{"compound": "Y2VAsO8", "space_group": "I-4m2", "system": "(100) surface, 7.1 Å film", "method": "DFT (PBEsol)", "IP [eV]": 7.41}
{"compound": "Al₅Cu₂Ni₂Co", "space_group": "P4mm, #99", "system": "(110) facet, 6.1-Å-thick slab", "method": "DFT (PBEsol)", "work function [eV]": 4.77}
{"compound": "Hf₃SSe₃Te₂", "space_group": "Cm, #8", "method": "rev-vdW-DF2", "volume [Å3/atom]": 26.3}
{"compound": "Pb₂K₂O₃", "space_group": "I2₁3, #199", "system": "neutral oxygen self-interstitial (Oᵢ), simulation box of 28 atoms", "method": "B1WC", "calculated largest Eg near the Fermi energy [eV]": 1.599, "calculated energy gap between occupied and unoccupied states [eV]": 1.599}
{"compound": "beta′-Cu₄Ti", "system": "(100) facet, 5.8-Å-thick slab", "method": "DFT (PBEsol)", "γ_surf [J m-2]": 2.36}
{"compound": "Ga₄Zn₃Ca₂Si", "space_group": "P4̄m2, #115", "system": "neutral antisite gallium on the zinc sublattice (GaZn) (4-fold site), simulation box of 30 atoms", "method": "hybrid DFT (HSE06)", "average DOS within approximately ±0.4 eV of the Fermi level [states/eV per atom]": 0.198}
{"compound": "InAg₃Au", "space_group": "R3m, #160", "system": "lead on the indium site (PbIn), 1 of 7 replaced", "method": "DFT (r2SCAN)", "energy of substitution [eV]": 0.48}
{"compound": "MnAgSe₂", "space_group": "P3̄m1, #164", "system": "(112̄0) facet, 5.6-Å-thick slab", "method": "r2SCAN+rVV10", "average DOS within approximately ±0.2 eV of the Fermi level [states/eV per atom]": 0.411, "spin polarization near the Fermi level [%]": 99.93, "maximum local spin moment [μB]": 4.190}
{"compound": "In7P2As2Sb3", "space_group": "P1", "system": "Se substituting for Sb (site 1 of 3), 1 in 6", "method": "hybrid DFT (HSE06)", "calculated energy gap between occupied and unoccupied states [eV]": 0.000}
{"compound": "Al5P3As2", "system": "(010) film, about 8 Å thick ({110} on the underlying cubic axes)", "method": "HISS", "IP [eV]": 6.42}
{"compound": "TlPbCsBr₆", "space_group": "P312, #149", "system": "(112̄0) facet, 3.8-Å-thick slab", "method": "DFT (r2SCAN)", "electron affinity [eV]": 4.45}
{"compound": "ceria (CeO2)", "space_group": "Fm-3m", "method": "HSEsol", "calculated largest Eg near the Fermi energy [eV]": 3.569, "calculated energy gap between occupied and unoccupied states [eV]": 3.569, "experiment": "band gap = 3.19 eV"}
{"compound": "PtTi₂", "system": "(100)-cut slab, approx. thickness 8 Å, Rh instead of the outermost Pt", "method": "hybrid DFT (HSE06)", "average DOS within approximately ±0.2 eV of the Fermi level [states/eV per atom]": 0.552}
{"compound": "TiC (titanium(IV) carbide)", "space_group": "P6₃/mmc, #194", "method": "DFT (r2SCAN)", "volume [Å3/atom]": 10.8, "experiment": "TiC (Fm-3m): volume = 10.13 Å³/atom (diffraction)"}
{"compound": "PdTl2Cl6", "space_group": "Fm-3m", "method": "mTASK", "electron effective mass [m_e]": 1.10}
{"compound": "Ni₇Pd₃", "space_group": "C2/m, #12", "system": "(100) facet, 12.7-Å-thick slab", "method": "DFT (PBEsol)", "average nearest-neighbor distance [Å]": 2.486, "extent of the slab's atomic coordinates along the surface normal [Å]": 11.43, "min. internuclear distance [Å]": 2.423}
{"compound": "InPt₂Ba", "space_group": "P6₃/mmc, #194", "system": "(101̄0) facet, 12.0-Å-thick slab", "method": "optB88-vdW", "average DOS within approximately ±0.2 eV of the Fermi level [states/eV per atom]": 0.580}
{"compound": "RuCaBa₂O₆", "space_group": "Fm3̄m, #225", "system": "(110) facet, 5.9-Å-thick slab", "method": "hybrid DFT (HSE06)", "remark": "not the ground state", "calculated energy gap [eV]": 1.90}
{"compound": "SrSn2As2", "space_group": "R-3m", "system": "(11-20) surface, 8.4 Å film", "method": "DFT (r2SCAN)", "IP [eV]": 3.99}
{"compound": "Au₈NbTi", "space_group": "P4/m, #83", "method": "DFT (r2SCAN)", "νH": 0.384, "polycrystalline longitudinal sound velocity [km/s]": 3.624, "transverse sound velocity vt of the polycrystalline aggregate [km/s]": 1.573, "elastic-constant Debye temperature TD [K]": 204.8}
{"compound": "AgTlK₂H₄", "space_group": "Imm2, #44", "method": "DFT (PBEsol)", "remark": "doubtful: the cell and its end members may not have kept one structure", "formation energy referenced to the Imm2 phases of Tl₃AgH₄ and K₃AgH₄ [meV atom⁻¹]": -103.5}
{"compound": "Hf₃C₂", "space_group": "C2/m, #12", "method": "HSE03", "calculated energy gap [eV]": 0.00}
{"compound": "Zn₄Ni₁₁CoC₂", "space_group": "Fmmm, #69", "method": "DFT (PBEsol)", "nearest-neighbor distance averaged over Co atoms [Å]": 2.453}
{"compound": "Nb2Pd4InGa", "space_group": "Pmmm", "system": "Zn substituting for Pd, 1 in 16", "method": "r2SCAN+SOC", "average DOS within approximately ±0.4 eV of the Fermi level [states/eV per atom]": 0.615}
{"compound": "Pd₇CaTa₈", "space_group": "Amm2, #38", "system": "two widely spaced dopants", "method": "DFT (r2SCAN)", "defect pairing energy (negative when pairing is favourable) [eV]": -0.577}
{"compound": "AlB2N3", "system": "sheet", "method": "DFT (PBEsol)", "electron affinity [eV]": 1.63}
{"compound": "Al₆Fe", "space_group": "Cmcm, #63", "system": "gallium on the iron site (GaFe), 1 of 4 replaced", "method": "PBEsol+DMFT", "long-time d-shell moment in the paramagnet (maximum over sites) [μB]": 0.210, "largest instantaneous d-shell magnetic moment [μB]": 1.652}
{"compound": "KNa2", "space_group": "P63/mmc", "system": "(10-10) surface, 12.7 Å film", "method": "DFT (r2SCAN)", "remark": "doubtful", "average DOS within approximately ±0.2 eV of the Fermi level [states/eV per atom]": 0.519}
{"compound": "Zn₃BeS₂Se₂", "space_group": "R3m, #160", "system": "(112̄0) facet, 3.8-Å-thick slab", "method": "DFT (PBEsol)", "IP [eV]": 6.10}
{"compound": "Cu₄Ca₂SiGe", "space_group": "P3̄m1, #164", "system": "lithium on the copper site (LiCu) (next to 3 Cu and 3 Si), 1 of 16 replaced", "method": "hybrid DFT (HSE06)", "average DOS within approximately ±0.4 eV of the Fermi level [states/eV per atom]": 0.274}
{"compound": "Ta₂ZrHfSe₈", "space_group": "C2/m, #12", "method": "rVV10", "average DOS within approximately ±0.4 eV of the Fermi level [states/eV per atom]": 0.401}
{"compound": "AlCu₄Ti₃", "space_group": "Pmm2, #25", "system": "palladium on the copper site (PdCu) (site 3 of 3), 1 of 16 replaced", "method": "r2SCAN+rVV10", "remark": "doubtful: it includes the strain energy of another functional's geometry", "energy of substitution [eV]": -0.90}